DFT results

Measurements on unstrained NaF (NaCl structure, Fm-3m) find a band gap of 11.6 eV. rock-salt NaF (+1% uniaxial strain along [110]) was studied in GW (G0W0 from PBE), where its computed band gap equals 10.3 eV.
Within HSE06@PBE, monoclinic Ga₃Al₂BN₆ in Cm is found to have a computed band gap of 4.4 eV.
Experimentally, Cd0.5Zn0.5Se (alloy, F-43m) has a band gap of 2.1 eV (experimental value quoted from Adachi's 2009 compilation). trigonal ordered Cd₀.₅Zn₀.₅Se in P3m1 was studied in DFT (PBEsol), where its computed band gap equals 0.6 eV.
Within DFT-LDA, orthorhombic Fe₆Co₅Ni in Pmmm (+1.6% uniaxial strain along [010]) is found to have a computed band gap of 0.0 eV.
Within HSE03, cubic PbZrO₃ in Pm-3m (on the lattice of PbTiO3) is found to have a computed band gap of 3.2 eV.
scheelite-type NaO₄I was studied in GW (G0W0 from PBE), where its computed band gap equals 4.3 eV.
Within DFT (PBE), tetragonal CuCd₂GaS₄ in I-42m (-3.6% biaxial strain in the (100) plane) is found to have a computed band gap of 0.6 eV.
Within TPSS, CrN in P-6m2 is found to have a computed band gap of 0.0 eV.